Simulation summary

SevenNet-0 (machine-learned potential) run on Sn6S5Se in P2/m (remark: without LO-TO splitting) finished: highest optical phonon frequency at Γ = 231 cm⁻¹
SevenNet-0 (machine-learned potential) run on PbGe7 in P3m1, no. 156, +2% [0001] uniaxial strain finished: atomic volume = 26 Å3/atom
DFT (PBE) run on WC-type MoP finished: N(E) within ~0.2 eV of EF = 0.406 states/eV per atom, Fermi velocity averaged over the Fermi surface = 6.004 10⁵ m/s
DFT (PBEsol) run on rock-salt ZrN in Fm-3m, at 6 GPa finished: atomic volume = 11 Å3/atom [expt.: ZrN (Fm-3m) at ambient pressure: volume = 11.99 Å³/atom (diffraction)]
HSEsol run on TiSSe in P3m1, on the lattice of HfSSe finished: calculated direct band gap = 0.977 eV
r2SCAN meta-GGA run on Ni4Cu3MgO8 in R-3m, no. 166 finished: magnetic moment = 0.3 Bohr magnetons per atom
DFT (PBEsol) run on vacancy-ordered double perovskite Cs2TeCl6, -0.5% [110] uniaxial strain (remark: doubtful) finished: hole effective mass (harmonic mean over directions) = 2.072 m_0
rigid-ion Morse (force field) run on SnZnO3 in Cm, no. 8 (remark: doubtful: it relaxed to a cell whose proportions differ from the given one's by over 8%) finished: atomic volume = 12 Å3/atom
DFT (PBE) run on Mn2SiO4 in I-42m, no. 121 (remark: not the ground state) finished: maximum atom-resolved spin moment = 4.818 Bohr magnetons [expt.: Mn2SiO4 (tephroite, Pnma): ordered moment = 4.33 μB (single crystal, for Mn, 20 K, M2 site, antiferromagnetic component, in applied magnetic field, polarized neutron diffraction)]
DFT (PBEsol) run on PtCd2 in Fm-3m finished: formation enthalpy = -0.2 eV/atom
GFN1-xTB (tight binding) run on rock-salt GaP in Fm-3m, no. 225 finished: energy relative to zinc blende = 353.1 meV/atom
PET-MAD-S 1.6+D3(BJ) (machine-learned potential) run on WBiLiO6 in Imma, no. 74 (remark: without LO-TO splitting) finished: highest optical phonon frequency at Γ = 970 cm⁻¹
DFT (PBEsol) run on AsTaO4 in Pmn21, no. 31 finished: atomic volume = 13 Å3/atom
DFT (PBE) run on perovskite ZnKF3 finished: me* = 0.45 m_0
rev-vdW-DF2 run on MgSnSSe in P-6m2, at 1.5 GPa finished: a-axis lattice constant = 4.013 angstrom, unit-cell parameter c = 16.67 angstrom, mass density = 3.629 g/cc, mean NN distance = 2.544 angstrom, shortest Mg–neighbor distance in the first coordination shell = 2.327 angstrom, distance from magnesium to the furthest atom in its first coordination sphere = 2.327 angstrom
LAK run on L11 PtCo in R-3m, no. 166 finished: calculated bandgap = 0.0 eV [expt.: PtCo (P4/mmm): band gap = 0 eV (metallic, no gap)]